{"formula": "Y2Pt3Cu", "sg": "#166", "case": "constrained to the Y2Ru3Cu lattice", "xc": "HSE06", "calculated bandgap energy [eV]": 0.00}
{"formula": "Mg3HgSe4", "sg": "P-43m", "case": "+0.8% biaxial strain in the (111) plane", "xc": "r2SCAN", "total energy per atom referenced to zero strain [meV/atom]": 0.925, "direction-averaged in-plane stress σip (positive for tension) [GPa]": 0.701}
{"formula": "NbRhGe", "sg": "#216", "case": "uniaxial strain ∥ [110]: +1.5%", "xc": "PBEsol", "remark": "doubtful", "one-third of the trace of the high-frequency dielectric tensor": 22.86, "polarization-averaged long-wavelength refractive index": 4.781}
{"formula": "MgSn3", "sg": "#221", "xc": "vdW-DF3-opt2", "cell volume per atom [Å³/atom]": 25.7}
{"formula": "BaInFeF6", "sg": "#156", "xc": "SevenNet-0 (machine-learned potential)", "cell volume per atom [Å³/atom]": 15.8}
{"formula": "Zr3MoSi2", "sg": "Cmmm", "xc": "PBEsol", "cell volume per atom [Å³/atom]": 17.5}
{"formula": "hexagonal close-packed lutetium", "case": "+3% equibiaxial strain in (11-20), other strain components zero", "xc": "HSE06", "calculated bandgap energy [eV]": 0.00, "experimental value": "unstrained Lu (P63/mmc): band gap 0 eV (a metal, no gap)"}
{"formula": "ordered Hg0.25Zn0.75S", "sg": "#115", "xc": "HSE06@PBE", "calculated Eg (direct) [eV]": 2.256}
{"formula": "Na2La2SSe3", "sg": "#156", "xc": "SevenNet-0+D3(BJ) (machine-learned potential)", "Hill shear modulus [GPa]": 13.77, "VRH Young's modulus [GPa]": 36.58, "C11 [GPa]": 67.96, "C12 [GPa]": 25.75, "C13 [GPa]": 19.79, "C33 [GPa]": 55.13}
{"formula": "KInRuH6", "sg": "#149", "xc": "r2SCAN", "bulk modulus B [GPa]": 42}
{"formula": "In2Se", "sg": "P-3m1", "xc": "vdW-DF3-opt1", "cell volume per atom [Å³/atom]": 27.0}
{"formula": "Ga2AsBi", "sg": "I-42d", "case": "on the lattice of Al2AsBi", "xc": "r2SCAN", "mean NN distance [angstrom]": 2.546, "mean Ga-site bond distance (CN = 4) [angstrom]": 2.607}
{"formula": "CoB (cobalt monoboride)", "sg": "#62", "case": "biaxially strained by -1.6% in the (001) plane", "xc": "r2SCAN", "remark": "without LO-TO splitting", "highest-frequency Γ mode without LO–TO splitting [1/cm]": 776}
{"formula": "RhNiCd2", "sg": "P4/mmm", "xc": "HSE06", "lowest zone-center optical phonon frequency (negative if imaginary) [1/cm]": 60.84}
{"formula": "Ge2PtSe6", "sg": "C2/m", "xc": "HSE06", "calculated bandgap energy [eV]": 0.89}
{"formula": "Pb5ZnSe2Te4", "sg": "P3m1", "xc": "r2SCAN+SOC", "formation enthalpy [eV per atom]": -0.34}
{"formula": "Sc3PdN", "sg": "#140", "case": "constrained to the Sc3PdO lattice", "xc": "HISS", "calculated bandgap energy [eV]": 0.00}
{"formula": "NbMoN", "sg": "#129", "xc": "SevenNet-l3i5 (machine-learned potential)", "remark": "without LO-TO splitting", "highest-frequency Γ mode without LO–TO splitting [1/cm]": 512}
{"formula": "TaW3Ni2", "sg": "#42", "xc": "HSE06", "cell volume per atom [Å³/atom]": 14.3}
{"formula": "HgPbCl6", "sg": "#148", "xc": "r2SCAN", "remark": "doubtful", "one-third of the trace of the high-frequency dielectric tensor": 5.303, "polarization-averaged long-wavelength refractive index": 2.303}
{"formula": "VFe4AlSi2", "sg": "#166", "xc": "LDA", "calculated bandgap energy [eV]": 0.22}
{"formula": "CuAl", "sg": "#10", "xc": "N12", "cell volume per atom [Å³/atom]": 13.2, "experimental value": "CuAl (C2/m): volume 14.03 Å³/atom (diffraction)"}
{"formula": "NBrCl", "sg": "#2", "case": "biaxially strained by +2.4% in the (100) plane", "xc": "rVV10", "calculated bandgap energy [eV]": 1.41}
{"formula": "Li7TaO6", "sg": "R3", "case": "+2.4% uniaxial strain along [0001]", "xc": "r2SCAN+D3(BJ)-ATM", "one-third of the trace of the high-frequency dielectric tensor": 3.236, "polarization-averaged long-wavelength refractive index": 1.799, "birefringence Δn (ne − no)": 0.058}
{"formula": "BaSrGeSe4", "sg": "#6", "xc": "PBEsol", "remark": "doubtful", "CBM effective mass [m0]": 0.32}
{"formula": "zinc-blende ZnTe", "case": "uniaxial strain ∥ [110]: -2.4%", "xc": "PBEsol", "cell volume per atom [Å³/atom]": 27.6, "experimental value": "unstrained ZnTe (F-43m): volume 28.22 Å³/atom (diffraction)"}
{"formula": "WS3 (tungsten trisulfide)", "sg": "#191", "xc": "r2SCAN+SOC", "DOS near EF (about ±0.4 eV) [states/eV per atom]": 0.476}
{"formula": "α-tungsten", "case": "uniaxial strain ∥ [111]: +0.5%", "xc": "optB86b-vdW", "cell volume per atom [Å³/atom]": 15.8, "experimental value": "unstrained W (Im-3m): volume 15.85 Å³/atom (diffraction)"}
{"formula": "ScCoC2", "sg": "#38", "xc": "HSE06", "remark": "doubtful: it includes the strain energy of another functional's geometry", "formation enthalpy [eV per atom]": -0.27}
{"formula": "InGa4As3NSb", "sg": "#8", "xc": "r2SCAN", "average nearest-neighbor distance around As (CN = 4) [angstrom]": 2.491, "average nearest-neighbor distance around N (CN = 4) [angstrom]": 2.134}
{"formula": "BaAg2SnS2Se2", "sg": "#5", "case": "biaxially strained by -2% in the (001) plane", "xc": "TM", "cell volume per atom [Å³/atom]": 25.4}
{"formula": "Cu3PSe4", "sg": "P-43m", "case": "+1% biaxial strain in the (001) plane, other dimensions held", "xc": "SCAN", "DOS near EF (about ±0.2 eV) [states/eV per atom]": 0.329}